DFT results

formula & space group & system & functional & result & measured \\
\hline
Ru2B3 & P63/mmc & Pd substituting for Ru, 1 in 16 & r²SCAN & lattice constant a 2.923 Å; lattice constant c 12.73 Å; mean distance from the doped site to its 7 nearest neighbours 2.230 Å; change in volume per atom 0.717 % & - \\
delta-AuSn & P63/mmc & - & r²SCAN & lattice constant a 4.359 Å; lattice constant c 5.596 Å & a = 4.322, c = 5.523 Å (hP4) \\
Ga$_3$In$_3$S$_2$Se$_4$ & P3m1 & - & rVV10 & lattice constant a 3.916 Å; lattice constant c 24.34 Å & - \\
AuMg$_2$BaSi & I4mm & - & r²SCAN & lattice constant a 4.580 Å; lattice constant c 11.67 Å; density 5.577 g/cm³; mean distance to the nearest neighbour 2.846 Å; shortest distance between two atoms 2.603 Å & - \\
monoclinic GeLi$_2$Se$_4$Zr & #10 & - & r²SCAN & lattice constant a 6.703 Å; lattice constant b 3.897 Å; lattice constant c 6.857 Å & - \\
La4NS3Cl3 & P63mc & - & r²SCAN & lattice constant a 9.455 Å; lattice constant c 7.031 Å & - \\
CuAgNiCo$_5$ & P2 & - & r²SCAN & lattice constant a 4.314 Å; lattice constant b 5.245 Å; lattice constant c 4.317 Å & - \\
trigonal europium cadmium antimonide EuCd$_2$Sb$_2$ & #164 & - & GGA-PBEsol & lattice constant a 4.694 Å; lattice constant c 7.446 Å & a = 4.693, c = 7.707 Å (trigonal, single crystal, single-crystal X-ray diffraction) \\
AlAu & P-6m2 & Sn dopant on an Al site, 1 of 12 replaced & r²SCAN & lattice constant a 3.965 Å; lattice constant c 2.795 Å; mean distance from the doped site to its 8 nearest neighbours 2.816 Å; change in volume per atom 2.405 % & - \\
two-layer pseudowollastonite (monocalcium silicate) & - & Ba dopant on a Ca site (site 2 of 2), 1 of 6 replaced & r²SCAN & lattice constant a 11.88 Å; lattice constant b 7.030 Å; lattice constant c 10.69 Å; mean distance from the doped site to its 8 nearest neighbours 2.717 Å; change in volume per atom 5.124 % & - \\
Y3GaN & R-3m & Al substituting for Ga, 1 in 7 & r²SCAN & lattice constant a 6.706 Å; lattice constant c 8.211 Å; mean distance from the doped site to its 12 nearest neighbours 3.357 Å; change in volume per atom 0.302 % & - \\
AlCu$_4$Co$_2$ & Cm & - & GGA-PBEsol & lattice constant a 4.433 Å; lattice constant b 2.554 Å; lattice constant c 14.26 Å; density 8.254 g/cm³; mean distance to the nearest neighbour 2.480 Å; mean distance from Co to its 12 nearest neighbours 2.504 Å & - \\
AlAsO4 & Cmmm & N substituting for O (next to 2 Al and 1 As), 1 in 32 & r²SCAN & lattice constant a 6.007 Å; lattice constant b 6.336 Å; lattice constant c 2.835 Å; mean distance from the doped site to its 3 nearest neighbours 1.876 Å; change in volume per atom 0.479 % & - \\
CoOsF6 & R-3 & Zn substituting for Co, 1 in 4 & r²SCAN & lattice constant a 5.064 Å; lattice constant c 13.78 Å; mean distance from the doped site to its 6 nearest neighbours 2.027 Å; change in volume per atom 1.027 % & - \\
MoWS$_3$Te & R3m & - & r2SCAN+rVV10 & lattice constant a 3.255 Å; lattice constant c 38.62 Å & - \\
Ta2MoN3 & P-6m2 & As substituting for N (next to 6 Ta), 1 in 12 & r²SCAN & lattice constant a 2.976 Å; lattice constant c 8.706 Å; mean distance from the doped site to its 6 nearest neighbours 2.384 Å; change in volume per atom 5.385 % & - \\
Li$_6$S$_2$Se & C2/m & P dopant on a S site, 1 of 8 replaced & GGA-PBEsol & lattice constant a 5.758 Å; lattice constant b 5.760 Å; lattice constant c 9.162 Å; mean distance from the doped site to its 8 nearest neighbours 2.518 Å; change in volume per atom 0.946 % & - \\
SnGe$_{11}$ & P1 & - & r²SCAN & lattice constant a 4.066 Å; lattice constant b 8.138 Å; lattice constant c 9.104 Å & - \\
NbTa$_2$Si$_2$ & P4/mbm & - & r²SCAN & lattice constant a 6.699 Å; lattice constant c 3.507 Å & - \\
AgPdBr$_6$ & C2/m & - & r2SCAN+D3(BJ) & lattice constant a 6.580 Å; lattice constant b 10.73 Å; lattice constant c 6.702 Å; density 5.052 g/cm³; mean distance to the nearest neighbour 2.512 Å; mean distance from Ag to its 4 nearest neighbours 2.613 Å & - \\
MgInF5 & C2/c & Pb substituting for In, 1 in 4 & HSE06 & lattice constant a 8.793 Å; lattice constant b 6.433 Å; lattice constant c 7.410 Å; mean distance from the doped site to its 7 nearest neighbours 2.308 Å; change in volume per atom 2.882 % & - \\
Co3Ni2Si10 & I4/mmm & Zn substituting for Si (site 1 of 3), 5% Zn & r²SCAN & lattice constant a 3.773 Å; lattice constant c 26.80 Å; mean distance from the doped site to its 4 nearest neighbours 2.405 Å; change in volume per atom 0.839 % & - \\
Mo$_2$WSi$_6$ & Fmmm & - & r²SCAN & lattice constant a 4.534 Å; lattice constant b 7.813 Å; lattice constant c 13.60 Å; density 7.505 g/cm³; mean distance to the nearest neighbour 2.584 Å; shortest distance between two atoms 2.574 Å & - \\
Al$_4$Ga$_2$As$_5$Sb & R3 & Be dopant on an Al site (next to 4 As), 1 of 16 replaced & r²SCAN & lattice constant a 7.001 Å; lattice constant c 20.00 Å; mean distance from the doped site to its 4 nearest neighbours 2.338 Å; change in volume per atom -1.097 % & - \\
Au7Ag2 & P-31m & Zn substituting for Au (next to 6 Ag and 6 Au), 1 in 21 & r²SCAN & lattice constant a 4.997 Å; lattice constant c 7.224 Å; mean distance from the doped site to its 12 nearest neighbours 2.865 Å; change in volume per atom -0.479 % & - \\
yttrium selenide fluoride & P6$_3$/mmc & As dopant on a Se site, 1 of 8 replaced & r²SCAN & lattice constant a 3.965 Å; lattice constant c 8.111 Å; mean distance from the doped site to its 12 nearest neighbours 3.077 Å; change in volume per atom 0.589 % & - \\
Sc2FeS4 & I41/amd & Al substituting for Fe, 1 in 4 & GGA-PBEsol & lattice constant a 7.307 Å; lattice constant c 10.33 Å; mean distance from the doped site to its 4 nearest neighbours 2.277 Å; change in volume per atom 0.022 % & - \\
inverse Heusler CoFe$_2$Ge & - & Rh dopant on a Co site, 1 of 8 replaced & GGA-PBEsol & lattice constant a 5.653 Å; mean distance from the doped site to its 8 nearest neighbours 2.504 Å; change in volume per atom 1.376 % & - \\
ReSeTe & - & S substituting for Se (site 1 of 2) in a sheet, 1 in 12 & r²SCAN & lattice constant a 6.839 Å; lattice constant b 7.040 Å; height between the outermost atoms 3.787 Å; mean distance from the doped site to its 3 nearest neighbours 2.348 Å; change in area per atom -0.192 % & - \\
Cu$_2$CoSc$_3$ & Cmmm & W dopant on a Sc site (8-fold site), 16.7% W doping & GGA-PBEsol & lattice constant a 4.490 Å; lattice constant b 13.21 Å; lattice constant c 3.150 Å; mean distance from the doped site to its 8 nearest neighbours 2.661 Å; change in volume per atom -1.869 % & - \\
IrWO$_4$ & Cmmm & Cr dopant on a W site, 1 of 4 replaced & GGA-PBEsol & lattice constant a 6.469 Å; lattice constant b 6.574 Å; lattice constant c 3.047 Å; mean distance from the doped site to its 6 nearest neighbours 1.977 Å; change in volume per atom -1.761 % & - \\
GaIn$_3$P$_2$As$_2$ & R3m & N dopant on a P site (site 4 of 4), 1 of 12 replaced & r²SCAN & lattice constant a 4.139 Å; lattice constant c 81.40 Å; mean distance from the doped site to its 4 nearest neighbours 2.239 Å; change in volume per atom -2.031 % & - \\